Calculated properties

BLYP predicts that K3SmGa3B12S12I [P6322, hexagonal] has a mean atomic volume of 23 Å³ per atom. Measurements on it find a volume of 21.05 Å³/atom (293 K, diffraction).
MS2 predicts that lead germanate [P3, trigonal] has a K_0 of 37 GPa. In experiments on it, the bulk modulus is 39.51 GPa (trigonal, single crystal, 298 K, Hill average of single-crystal constants, adiabatic, ultrasonic pulse).
HSEsol gives Pb7Bi4Se13 [C2/m, monoclinic] a calculated direct gap E_g^dir of 0.85 eV. In the lab, it shows an optical gap of 0.23 eV (at an unstated temperature, by diffuse reflectance).
evGW0 gives defect chalcopyrite mercury gallium selenide (structure from r2SCAN with the rVV10 vdW correction) a calculated direct gap E_g^dir of 2.24 eV. When it is measured, the smallest direct gap is 1.95 eV (thiogallate, 300 K, optical).
PET-MAD (a learned potential that was trained on r²SCAN), at its own relaxed structure and not DFT's gives cubic strontium titanate [Pm-3m, cubic] a mean atomic volume of 12 Å³ per atom. In experiments on SrTiO3 (Pm-3m), the volume is 11.91 Å³/atom (diffraction).
revPBE+D3 predicts that wolframite-type MgWO4 [P2/c] has a highest zone-center phonon frequency with LO-TO splitting of 900 cm-1.
r²SCAN+rVV10 gives CrB-type nickel monoboride a formation energy per atom of -0.3 eV atom⁻¹. Experimentally, NiB (Cmcm) has a formation enthalpy of -46 kJ/mol (quoted from thermochemical reference data).
RPBE predicts that KI [Fm-3m] has a high-frequency dielectric constant ε_∞ of 2.60. In the lab, KI (Fm-3m) shows an electronic permittivity of 2.7 (table mostly at 300 K).
LDA gives HgCr2S4 [Fd-3m] a formation energy per atom of -0.5 eV atom⁻¹.
HISS predicts that orthorhombic lanthanum ferrite (after r2SCAN+U structural relaxation) has a calculated electronic band gap of 4.6 eV.
PBEsol gives Pd2Ga [Pnma, orthorhombic] a mean atomic volume of 14 Å³ per atom. Experiment gives it a volume of 14.43 Å³/atom (295 K, diffraction).
HSE06 gives Cr3Si [Pm-3n] a K_0 of 97 GPa.
BLYP predicts that YbFe2O4 [R-3m, rhombohedral] has a longitudinal wave velocity v_l of 5.55 km/s, a transverse elastic wave velocity of 2.76 km/s and a θ_D of 392 K.
r²SCAN-L predicts that mercury telluride [F-43m, cubic] has a mean atomic volume of 36 Å³ per atom. Experiment gives it a volume of 34.01 Å³/atom (diffraction).
r²SCAN+D3 gives niobium nitride [Fm-3m, cubic] a formation energy per atom of -1.2 eV atom⁻¹. As measured, NbN (phase not stated) has a formation enthalpy of -59 kcal/mol (298 K).
QSGW gives Bi7O5F11 [C2, monoclinic] (using the r²SCAN-relaxed structure) a calculated electronic band gap of 7.3 eV. As measured, it has a band gap of 4.05 eV (UV-vis diffuse reflectance).
PBEsol predicts that cubic perovskite potassium manganese fluoride has a formation energy per atom of -2.5 eV atom⁻¹.
BLYP predicts that dimolybdenum nitride [I41/amd, tetragonal] has a mean atomic volume of 13 Å³ per atom. Measurements on it find a volume of 11.76 Å³/atom (diffraction).
rVV10 gives Na3Li(SO4)2·6H2O [R3c, rhombohedral] an isotropic shear modulus of 16.4 GPa, an isotropic modulus of elasticity E of 42.7 GPa, a Poisson coefficient ν in the isotropic approximation of 0.301, a single-crystal elastic constant C11 of 59.6 GPa, a single-crystal elastic constant C12 of 24.4 GPa and a single-crystal elastic constant C13 of 23.4 GPa.
r²SCAN, at 300 K with vibrations gives BeAlSiO4(OH) [P21/c, monoclinic] a mean atomic volume of 9 Å³ per atom. Measurements on BeAlSiO4(OH) (P21/c) find a volume of 8.67 Å³/atom (diffraction).
revTPSS gives pyrophanite (MnTiO3) [R-3] a formation energy per atom of -2.5 eV atom⁻¹. In experiments on it, the formation enthalpy is -1358.6 kJ/mol (pyrophanite, 298.15 K).
PBE0 gives Ni3Ti-type HfPd3 a unit-cell parameter a of 5.621 Å and a c-axis length of 9.237 Å. Experimentally, HfPd3 (P63/mmc) has a = 5.593, c = 9.193 Å (D0_24).
r²SCAN+D3 gives K [Im-3m] a unit-cell parameter a of 5.292 Å. When it is measured, a = 5.23 Å.
r²SCAN+D4 gives Si2ON2 [Cmc21] a single-crystal elastic constant C33 of 337 GPa, a single-crystal elastic constant C44 of 145 GPa and a single-crystal elastic constant C66 of 79.0 GPa.